DFT results

| Crystal | Space group | Case | experiment | Method | Remark | Volume [Å³ per atom] |
|---|---|---|---|---|---|---|
| Fe5B2Sn | No. 140 | - | - | r2SCAN | doubtful | 11.6 |
| CaAl2 | No. 139 | - | CaAl2 (Fd-3m): volume = 21.49 Å³/atom (diffraction) | PBE | - | 22.5 |
| Ag6GaSn | No. 25 | +1.5% isotropic strain within the (001) plane | - | PET-MAD-S 1.6 (machine-learned potential) | - | 18.1 |
| antifluorite lithium telluride | - | -1.5% uniaxial deformation along [001] | unstrained Li2Te (Fm-3m): volume = 22.93 Å³/atom (diffraction) | PET-OMAD-S (machine-learned potential) | - | 22.2 |
| HfZrNbN3 | No. 44 | -1% uniaxial deformation along [100] | - | PBE | - | 11.5 |
| Mg2Co3O5 | I-4m2 | - | - | PBEsol | - | 11.1 |
| trigonal Se | P3221 | at 1.5 GPa | Se (P3221) at ambient pressure: volume = 27.10 Å³/atom (diffraction) | LDA | - | 22.2 |
| fluorite magnesium fluoride | - | - | MgF2 (P42/mnm): volume = 10.73 Å³/atom (diffraction) | rev-vdW-DF2 | - | 10.2 |
| Au5Sb | No. 155 | - | - | PBEsol | - | 18.1 |
| LuInGa2O6 | No. 164 | - | - | PBEsol | - | 11.6 |
| InCu3O2 | No. 166 | - | - | r2SCAN | - | 15.7 |
| Sc2Nb2AuAg | No. 2 | ordered, space group C2/m | - | PBE | - | 19.5 |
| CuZr | No. 8 | -2.4% isotropic strain within the (100) plane | - | PBEsol | - | 16.7 |
| ordered Hg0.5Zn0.5Te | No. 115 | - | - | PET-MAD-S 1.6 (machine-learned potential) | - | 31.8 |
| CaY6Au | No. 187 | - | - | PBE | - | 30.2 |
| Sr2ZrNbO6 | No. 123 | - | - | MACE-MPA-0 (machine-learned potential) | - | 14.2 |